In the lab, unstrained Li (Im-3m) shows a volume of 21.61 Å³/atom (293 K, diffraction).
Task: estimate the DFT-PBEsol result for Li (metallic lithium) (space group Im-3m) (ε_biax = -3% in the (001) plane).
Answer: cell volume per atom 20 Å3/atom

Task: estimate the PET-OMAD-S (machine-learned potential) result for ScMg4 (space group I4/m) (remark: without LO-TO splitting).
Answer: highest optical phonon frequency at Γ 253 cm^-1

As measured, unstrained BAs (F-43m) has a volume of 13.63 Å³/atom (diffraction).
Task: estimate the DFT-r2SCAN result for c-boron monoarsenide (ε_biax = +1.5% in the (001) plane).
Answer: cell volume per atom 14 Å3/atom

Q: What does PET-OMat-S (machine-learned potential) give for 2H-carborundum (space group P6_3mc) (+1.6% (0001) biaxial strain, out-of-plane dimension fixed)?
A: The strain energy is 9.523 meV atom⁻¹ and the mean in-plane stress σ∥ (positive = tensile) is 8.773 GPa.

Task: estimate the DFT-PBEsol result for NiRuCu2 (space group I4/mmm).
Answer: lowest zone-center optical phonon frequency (negative if imaginary) 171.2 cm^-1

Task: estimate the DFT-PBE result for Bi2Cu3 (space group P-3m1).
Answer: electronic density of states near the Fermi level (within about 0.2 eV) 0.424 states/eV per atom

Q: What does DFT-PBE give for CaF2-type platinum dialuminide (remark: without LO-TO splitting)?
A: The highest optical phonon frequency at Γ is 287 cm^-1.

In the lab, Ir (Fm-3m) shows a product of resistivity and mean free path of 3.8 10⁻¹⁶ Ω m² (film, 295 K, by Fuchs' model, Fuchs-Sondheimer fit of resistivity against thickness).
Task: estimate the WC result for fcc iridium.
Answer: electronic density of states near the Fermi level (within about 0.2 eV) 0.896 states/eV per atom, average vF 8.021 10⁵ m/s, direction-averaged ωp 10.72 eV and ρ0λ averaged over transport directions 3.699 10⁻¹⁶ Ω m²

Q: What does DFT-PBEsol give for fluorite-type nickel disilicide (under 20 GPa pressure)?
A: The electron mean free path (EMFP) at room temperature is 15.22 nm.

Q: What does WC give for zinc-blende aluminium arsenide (space group F-43m) (under 1 GPa pressure)?
A: The mh* (harmonic average over directions) is 0.235 m0.

Q: What does DFT (LDA) give for K4Cl3F (space group Pm-3m)?
A: The effective mass of electrons is 0.46 m0.

Task: estimate the AM05 result for half-Heusler NiTiGe (space group F-43m).
Answer: effective mass of electrons 0.92 m0